{"formula": "Cu2ScGaSe4", "sg": "I-42m", "xc": "HSEsol", "V/N [A^3/atom]": 22.5}
{"formula": "InAlPSb", "sg": "Pmm2", "case": "at 6 GPa", "xc": "PBEsol+D3", "calculated minimum direct band gap [eV]": 0.515}
{"formula": "TiSe2", "sg": "R3m", "xc": "r2SCAN+D3(BJ)", "remark": "without LO-TO splitting", "highest phonon wavenumber at q = 0 (without LO–TO splitting) [cm^-1]": 309}
{"formula": "Hg3ZnSe2Te2", "sg": "No. 38", "xc": "Stillinger-Weber (force field)", "lowest ω_opt(Γ) (< 0 if imaginary) [cm^-1]": 42.94}
{"formula": "K2WO2F4", "sg": "No. 12", "xc": "GGA-PBEsol", "remark": "doubtful", "orientationally averaged effective hole mass (harmonic average) [m₀]": 5.946}
{"formula": "In4NPAs2", "sg": "No. 156", "case": "-1.5% biaxial strain in the (10-10) plane", "xc": "r²SCAN", "length of lattice vector c [angstrom]": 13.27, "calculated density [g/cc]": 5.660, "mean nearest-neighbour distance [angstrom]": 2.422, "min. In–1NN distance [angstrom]": 2.154, "first-shell In bond distance (max.) [angstrom]": 2.620, "ε_zz (z normal to the (10-10) plane) [%]": 1.494}
{"formula": "bixbyite indium oxide", "xc": "r2SCAN+D3(BJ)", "one-third of the trace of the high-frequency dielectric tensor": 4.317, "n_avg (long-wavelength limit, mean over directions)": 2.078, "birefringence n_∥ − n_⊥ relative to the optic axis": 0.000, "lab value": "electronic permittivity 4.08 (single crystal), refractive index 1.95 (at 1250 nm)"}
{"formula": "gallium niobate (GaNbO4)", "sg": "No. 12", "case": "+1.5% biaxial strain in the (001) plane", "xc": "GGA-PBEsol", "static dielectric constant ε_0": 18.5}
{"formula": "BaSr2S3", "sg": "P-3m1", "xc": "HSE06", "remark": "doubtful: it includes the strain energy of another functional's geometry", "formation energy [eV per atom]": -2.29}
{"formula": "arsenopyrite iron arsenic sulfide", "case": "at 4.5 GPa", "xc": "PET-OMAD-S (machine-learned potential)", "V/N [A^3/atom]": 13.5, "lab value": "FeAsS (P21/c) at ambient pressure: volume 14.62 Å³/atom (diffraction)"}
{"formula": "GaAsSiO", "sg": "No. 129", "xc": "r²SCAN", "lowest ω_opt(Γ) (< 0 if imaginary) [cm^-1]": -251.2}
{"formula": "Rb2InBiBrCl5", "sg": "No. 1", "xc": "r²SCAN", "electron effective mass [m₀]": 0.53}